Computed values

RuNiTi2Sb2 (space group I-42d) / GW (G₀W₀@r2SCAN) / computed bandgap energy 0.61 eV
Ba4GdMn3O12 (space group R-3m) / DFT-HSE06 / computed bandgap energy 0.28 eV
t-Te / optB88-vdW / computed bandgap energy 0.18 eV; vs measured: band gap = 0.32 eV (trigonal, quoted from earlier literature)
Rh2AsO6 (space group P42/mnm) / DFT-HSE06 / computed bandgap energy 0.55 eV
CuPS3 (space group C2/m) / DFT-HSE06 / computed bandgap energy 0.42 eV; vs measured: CuPS3 (P42/mnm): band gap = 2.2 eV (298 K, UV-vis diffuse reflectance)
RuMgRa2O6 (space group Fm-3m) / DFT-HSE06 / computed bandgap energy 0.92 eV
AgAsSe2 (space group R-3m), at the r2SCAN geometry / G₀W₀@HSE06 / computed bandgap energy 0.41 eV; vs measured: AgAsSe2 (rocksalt (B1), Fm-3m): band gap = 0.9 eV
Ru2Sr3O9 (space group P-1) / DFT-HSE06 / computed bandgap energy 1.54 eV
Pu3AgLi4S8 (space group R-3m) / DFT-HSE06 / computed bandgap energy 0.39 eV
GaMo4S8 (space group F-43m), on the r2SCAN structure / G₀W₀@r2SCAN with spin-orbit coupling / computed bandgap energy 0.53 eV
CdGeN2 (space group I-42d) / GW (G₀W₀@r2SCAN) / computed bandgap energy 2.17 eV
double perovskite TiMgLa2O6, at the r2SCAN geometry / G₀W₀@r2SCAN / computed bandgap energy 5.22 eV
Zn3Pt2Ba4 (space group C2/m) / DFT-r2SCAN / computed bandgap energy 0.00 eV
Mn2EuO8 (space group P-3m1) / DFT-HSE06 / computed bandgap energy 0.21 eV
Cr2CeTlO8 (space group C2/m) / DFT-HSE06 / computed bandgap energy 1.96 eV
inverse spinel Fe2CoO4 (space group Imma) / PBE+D3 (remark: D3 may have made this false) / computed bandgap energy 0.00 eV
CrLa3N5 (space group I4/mcm) / GW (G₀W₀@r2SCAN) / computed bandgap energy 1.05 eV
GaxFe1−xN (x = 0.75) (space group F-43m), random substitutional alloy / DFT-HSE06 / computed bandgap energy 2.79 eV
VYO3 (space group P21/c) / DFT-HSE06 / computed bandgap energy 2.80 eV; vs measured: VYO3 (Pnma): optical gap = 1.6 eV (at a low temperature, by spectroscopic ellipsometry, on a single crystal)
Pt2CaBa3O9 (space group P-3m1) / DFT-HSE06 / computed bandgap energy 0.44 eV
CdSn0.75Ge0.25As2 (space group I-42d), random alloy / DFT-HSE06 / computed bandgap energy 0.30 eV
Eu2P3O10 (space group Cm) / DFT-HSE06 / computed bandgap energy 0.19 eV
Rh2NiSr3O9 (space group P-3m1) / DFT-HSE06 / computed bandgap energy 0.55 eV
SrAg2GeSe2S2 (space group C2) / GW (G₀W₀@r2SCAN) / computed bandgap energy 1.41 eV